First-principles data

According to HISS+SOC, Ca2GaSi3 (Pmm2) has a theoretical E_gap of 0.00 eV.

At the hybrid DFT (HSE06) level, Ta2W2Cu (I4/mmm) shows a formation energy of 0.08 eV per atom.

At the PET-MAD-S 1.6 (machine-learned potential) level, TlSe-type In0.5Ga0.5Te ((110) plane strained biaxially by -2%) shows a volume of 30.1 Å^3/atom.

At the PET-OMAD-S (machine-learned potential) level, Nb6IrPt (Pm-3) shows a volume of 16.8 Å^3/atom.

According to DFT (r2SCAN), ZrSn2SiO8 (Cmm2) has a vt (polycrystal) of 4.382 km/s and a Debye temperature from elastic constants of 650.9 K.

According to PBEsol+DMFT, ScNbMoGa (P4mm) (-0.5% biaxial strain in the (110) plane) has a theoretical E_gap of 0.00 eV.

According to DFT (r2SCAN), Ge2Si3 (R3m) has a volume of 21.1 Å^3/atom.

At the vdW-DF-cx level, HHgOF (Pnma) shows a conduction-band effective mass of 0.45 m_0.

At the DFT (LDA) level, Y2PtAu (Amm2) shows a D(E) averaged from about 0.2 eV below to about 0.2 eV above EF of 0.638 states/eV per atom and an average Fermi velocity of 4.387 10⁵ m/s.

According to DFT-PBEsol, LaY3Pd4O10 (Pm) ((001) plane strained biaxially by +2.4%) (remark: doubtful) has a mean electronic dielectric constant ε∞ of 7.608 and a direction-averaged n(0) of 2.758.

At the DD-r2SCANH level, CsNaOsO4 (I-4) shows a theoretical lowest direct bandgap of 5.035 eV.

According to DFT (r2SCAN), K2LaAgI6 (P-3m1) has a density of 3.979 g/cm^3, an avg. NN distance rNN of 3.216 Å, a lattice constant a of 8.468 Å, a c-axis lattice parameter of 7.302 Å and a mean distance between the potassium site and the 12 closest atoms of 4.322 Å.

According to PET-MAD-S 1.6 (machine-learned potential), K3NaZn2Se4 (Cm) has a lowest q = 0 optical phonon frequency ν_opt (minus sign if imaginary) of 60.53 cm⁻¹.

At the DFT-PBEsol level, half-Heusler TiNiGe (F-43m) shows a Poisson's ratio (Voigt–Reuss–Hill average) of 0.262, a longitudinal sound velocity vl (polycrystalline) of 6.441 km/s, a vt (polycrystal) of 3.656 km/s and a Debye temperature from elastic constants of 495.6 K.

According to r2SCAN+D3(BJ)-ATM, LaBiSc2O6 (R3) has a conduction-band effective mass of 0.67 m_0.

At the DFT (r2SCAN) level, Ti2Mo2C3 (C2/m) (+2.25% biaxial strain in the (001) plane) shows a lattice constant a of 10.29 Å, a b-axis length of 3.115 Å, a c-axis lattice parameter of 5.225 Å, a density of 6.562 g/cm^3, an avg. NN distance rNN of 2.093 Å and a minimum first-shell distance around Mo of 2.098 Å.

At the SevenNet-0 (machine-learned potential) level, CoCu3Al2 (Cmmm) shows a bulk modulus B of 137 GPa.

At the optB88-vdW level, LaScGe2O7 (C2) shows a theoretical lowest direct bandgap of 4.065 eV.

According to hybrid DFT (HSE06), Ir2Si (Fm-3m) has a lowest q = 0 optical phonon frequency ν_opt (minus sign if imaginary) of 155.3 cm⁻¹.

According to hybrid DFT (HSE06), W2N (R-3m) (at 8 GPa) has a lowest q = 0 optical phonon frequency ν_opt (minus sign if imaginary) of 101.5 cm⁻¹.

Experimentally, unstrained Mg2SiO4 (Pnma) has a volume of 10.37 Å³/atom (diffraction). At the MS0 level, Mg2SiO4 (Cmc21) ((001) plane strained biaxially by +2.4%) shows a volume of 9.0 Å^3/atom.

According to HISS+SOC, AgGe (Cmcm) has a D(E) averaged from about 0.2 eV below to about 0.2 eV above EF of 0.328 states/eV per atom.

According to PET-MAD-S 1.6 (machine-learned potential), Sc5RuAl4 (P4/mmm) has a bulk modulus B of 84 GPa.

According to hybrid DFT (HSE06), BaPtBiO6 (P312) (uniaxially strained by +0.5% along [11-20]) (remark: doubtful: the cells may differ in a second way, such as a distortion that only some of them made, so their differences needn't come from the stated change) has a D(E) averaged from about 0.2 eV below to about 0.2 eV above EF of 0.497 states/eV per atom, a ΔE vs. the undeformed cell of -3.616 meV atom⁻¹ and a stress along the uniaxial loading direction (positive for tension) of 0.883 GPa.